Calculated properties

Task: estimate the WC result for GeSb2Se2Te2 [R3m] (remark: doubtful).
Answer: conduction-band effective mass 0.14 m_e

Task: estimate the LDA result for a sheet of Ga2TeSe [R3m] (3 layers).
Answer: theoretical E_gap 0.56 eV
When GaTe0.5Se0.5 (alloy, monoclinic, C2/m) is measured, the band gap is 1.8 eV (nanostructure, photoluminescence).

Q: What does PBE give for Zn-site Cu in ilmenite-type ZnSnO3 (dopant: Cu, 12.5%)?
A: The unit-cell edge length a is 5.377 Å, the cell parameter along the c axis is 14.28 Å, the average nearest-neighbor distance at the 3-coordinate dopant site is 2.080 Å and the relative change in volume per atom is -0.174 %.

Q: What does r2SCAN give for ordered PbS0.5Se0.5 [No. 166]?
A: The unit-cell edge length a is 4.297 Å and the cell parameter along the c axis is 21.05 Å.

Task: estimate the PBE result for TiSnSiO6 [P1].
Answer: theoretical E_gap 3.51 eV

Q: What does PET-OMat-S (machine-learned potential) give for Co1 O2 Sr1 [No. 152]?
A: The bulk modulus is 89 GPa.

Task: estimate the WC result for a thin film exposing the (010) face of Ge1 Ni1 (approximately 10 Å thick, with Pt on the outermost Ni sites).
Answer: electronic density of states near the Fermi level (within about 0.2 eV) 0.348 states/eV per atom

Task: estimate the PBEsol result for a neutral C vacancy in CaCH2O3Cl [C2/m] (32-atom cell).
Answer: largest displacement magnitude among host-lattice atoms 1.242 Å

Task: estimate the PBE result for La-site Ba in CaC2-type LaC2 (1/8 substitution) (remark: doubtful: it includes the strain energy of another functional's geometry).
Answer: substitution energy E_sub 1.44 eV

Q: What does PET-MAD-S 1.6 (machine-learned potential) give for C2 Ta1 Zr1 [No. 123]?
A: The mean atomic volume is 12.0 Å³ per atom.

Q: What does PBE give for ZnSnAs2 [P3m1]?
A: The bulk modulus is 50 GPa.

Task: estimate the MS2 result for ordered GaP0.8Sb0.2 [No. 44] (remark: doubtful: it includes the strain energy of another functional's geometry).
Answer: formation energy -0.32 eV atom⁻¹

Q: What does LDA give for the (110) surface of TiVC2 [P4/mmm] (8.4 Å film) (remark: doubtful: it includes the strain energy of another functional's geometry)?
A: The surface energy γ is 1.85 J m⁻².

Q: What does PBE give for a (110)-oriented Ba1 Fe2 S3 surface [No. 63] (6.8 Å thick film)?
A: The work function φ is 3.44 eV.

Task: estimate the PBEsol result for Ge1 Sb2 Te4 [No. 166] (remark: doubtful).
Answer: electronic density of states near the Fermi level (within about 0.2 eV) 0.326 states/eV per atom

Q: What does AM05 give for ordered CsI0.5Br0.5 [No. 123]?
A: The mixing enthalpy with respect to Pm-3m CsBr and Pm-3m CsI is 15.42 meV atom⁻¹.